Computed values

- Cd₂HgMgTe₄ (space group #111): SCAN+rVV10 V/N 34.0 Å3/atom
- ordered InAs₀.₈Sb₀.₂ (space group #160): r2SCAN0 V/N 29.1 Å3/atom
- ordered HfSe₁.₅Te₀.₅ (space group #8), at 8 GPa: rVV10 V/N 23.4 Å3/atom
- Mg₂Mn₂Ti (space group #139): mBEEF (remark: doubtful) V/N 17.8 Å3/atom
- AlS₄W (space group #65): PBEsol V/N 18.6 Å3/atom
- AuC₂PTa₄ (space group #187): r2SCAN+SOC V/N 14.1 Å3/atom
- spinel nickel orthogermanate, at 16 GPa: optB88-vdW+U V/N 9.4 Å3/atom
- PbS₂Se₂Sn₅Te₂ (space group #38): PBEsol V/N 27.5 Å3/atom
- InLu (space group #123): r²SCAN V/N 24.6 Å3/atom
- silver gallium ditelluride (AgGaTe₂) (space group #115): PBEsol V/N 29.9 Å3/atom [experiment: AgGaTe2 (I-42d): volume 29.51 Å³/atom (diffraction)]
- Ca₂Hf₂O₇Sr (space group #139): PBEsol V/N 13.9 Å3/atom
- AlHgIS (space group #156): PBEsol V/N 28.7 Å3/atom
- NbRh3 (space group Pm-3m): MS2 V/N 14.4 Å3/atom [experiment: volume 14.43 Å³/atom (diffraction)]
- PbZrO3 (space group P21/m): PBEsol V/N 13.7 Å3/atom [experiment: PbZrO3 (Pbam): volume 14.27 Å³/atom (100 K, diffraction)]
- In₂Rh (space group #123): BEEF-vdW V/N 22.3 Å3/atom
- Fe₂INaO₆ (space group #146): PBEsol V/N 11.8 Å3/atom
- Mo3WN4 (space group P-6m2), -0.8% uniaxial strain along [11-20]: r²SCAN V/N 10.1 Å3/atom
- B₃N₄Sc (space group #215): PBEsol V/N 7.7 Å3/atom
- CSi₃ (space group #12), +1.5% biaxial strain in the (001) plane: r²SCAN V/N 15.2 Å3/atom
- AsPtY (space group #186): mBEEF V/N 20.1 Å3/atom
- MgHfCu2 (space group P4/mmm): PBEsol V/N 16.0 Å3/atom
- GaH₆PbTl (space group #156): r²SCAN V/N 14.0 Å3/atom
- CsI₂ (space group #12), +2% biaxial strain in the (100) plane: LDA V/N 48.9 Å3/atom
- LiNi₂Sb (space group #225): SevenNet-0 (machine-learned potential) V/N 13.5 Å3/atom
- Bi₂Sn₂TiZr (space group #99): LDA V/N 22.8 Å3/atom
- Cs2MgI2Cl2 (space group I4/mmm), -0.75% uniaxial strain along [100]: LDA V/N 33.8 Å3/atom
- zirconium orthogermanate (ZrGeO₄) (space group #65): SevenNet-l3i5 (machine-learned potential) V/N 11.5 Å3/atom [experiment: ZrGeO4 (I41/a): volume 10.41 Å³/atom (diffraction)]
- ordered Cs₀.₅Rb₀.₅Te (space group #26), -1% biaxial strain in the (001) plane: PET-OMat-S+D3(BJ) (machine-learned potential) V/N 40.8 Å3/atom
- AgSSb (space group #12), at 3 GPa: PET-MAD-S 1.6+D3(BJ) (machine-learned potential) V/N 21.9 Å3/atom
- PoSe₂ (space group #12): rVV10 V/N 29.8 Å3/atom
- Sr2Ir3Rh (space group R-3m): PBEsol V/N 18.5 Å3/atom
- chalcopyrite CdGeP2 (space group I-42d): PBEsol+D3 V/N 21.7 Å3/atom [experiment: volume 22.15 Å³/atom (diffraction)]